crystal & symmetry & case & functional & remark & result & experimental value \\
\hline
rhombohedral Li$_2$TaSbO$_6$ & R3, rhombohedral & - & PBE0@PBE & - & calculated band gap 5.50 eV & - \\
monoclinic RbFeTe$_2$ & C2/c, monoclinic & +0.75% biaxial strain in the (100) plane & PBE & - & net magnetization 0.00 μB per atom & - \\
trigonal Cu$_2$GaInO$_4$ & P-3m1, trigonal & - & WC & doubtful: it includes the strain energy of another functional's geometry & ΔH$_f$ -1.21 eV/atom & - \\
cubic HfSiO$_4$ & F-43m, cubic & - & PBEsol & - & mean electronic dielectric constant ε$_∞$ 2.235 & HfSiO4 (phase not stated): electronic permittivity = 3.8 \\
murashkoite (FeP) & - & - & MACE-MPA-0 (machine-learned potential) & - & ΔH$_f$ -0.63 eV/atom & formation enthalpy = -28 kcal/mol (298 K) \\
Au2P3 & C2/m & - & r²SCAN & - & ΔH$_f$ -0.17 eV/atom & formation enthalpy = -23.3 kcal/mol (298 K) \\
B1 SrSe & - & - & GW (G₀W₀@PBE) & - & calculated band gap 3.58 eV & band gap = 3.81 eV (NaCl type, single crystal, 2 K, indirect, X conduction band to Γ valence band) \\
orthorhombic Ca$_3$AsSb & Pmm2, orthorhombic & - & PBE & - & Debye temperature Θ$_D$ from the average sound velocity 189.8 K & - \\
tetragonal Sc$_3$GaN$_4$ & P4/mmm, tetragonal & - & LDA & - & volume per atom 10.6 Å^3/atom & - \\
orthorhombic Sr$_3$Fe$_2$O$_5$ & Immm, orthorhombic & +1% biaxial strain in the (001) plane & r²SCAN & - & average DOS within approximately ±0.2 eV of the Fermi level 0.237 states/eV per atom; spin polarization near the Fermi level -41.80 %; highest spin magnetic moment among all atomic sites 2.908 Bohr magnetons & Sr3Fe2O5 (Immm): ordered moment = 2.76 μB (for Fe, at 1.4 K, by neutron diffraction, on a powder) \\
tetragonal GaAl$_2$NP$_2$ & I-4m2, tetragonal & - & r²SCAN & - & m$_h$* (harmonic average over directions) 0.312 mₑ & - \\
orthorhombic PtNiSi$_2$ & Pmn2$_1$, orthorhombic & -3% uniaxial strain along [010] & PET-OMAD-S (machine-learned potential) & - & volume per atom 13.3 Å^3/atom & - \\